First-principles data

Task: estimate the DFT (PBEsol) result for Ti4PdPt3Ge4 (space group P-43m).
Answer: harmonic mean of the directional hole effective masses 0.698 m₀, G<sub>H</sub> 61.96 GPa, polycrystalline Young's modulus (Hill) 165.0 GPa, elastic stiffness constant C<sub>11</sub> 216.1 GPa and elastic stiffness constant C<sub>12</sub> 136.6 GPa

Q: What does DFT (r2SCAN) give for ordered Hf<sub>0.5</sub>Ti<sub>0.5</sub>O<sub>2</sub> (space group P-4m2, tetragonal) (remark: doubtful: it includes the strain energy of another functional's geometry)?
A: The E<sub>f</sub> is -3.50 eV/atom.
In experiments on HfTiO4 (orthorhombic alpha-PbO2 type, disordered, Pbcn), the formation enthalpy is -2034 kJ/mol (powder, 298 K, oxide-melt solution calorimetry with tabulated oxide enthalpies).

Q: What does DFT (PBEsol) give for delafossite CuRhO<sub>2</sub> (space group R-3m, rhombohedral)?
A: The lattice constant a is 3.070 Å, the lattice parameter c is 16.95 Å, the mass density is 7.143 g cm⁻³, the avg. NN distance r<sub>NN</sub> is 1.879 Å, the d<sub>min</sub>(O–first shell) is 1.827 Å and the longest center-to-vertex distance in the O coordination polyhedron is 2.034 Å.
In experiments on it, a = 3.08, c = 17.09 Å.

Task: estimate the DFT (PBEsol) result for Bi1 O4 Sc1 (space group I-4, tetragonal) (remark: doubtful).
Answer: harmonic mean of the directional hole effective masses 7.403 m₀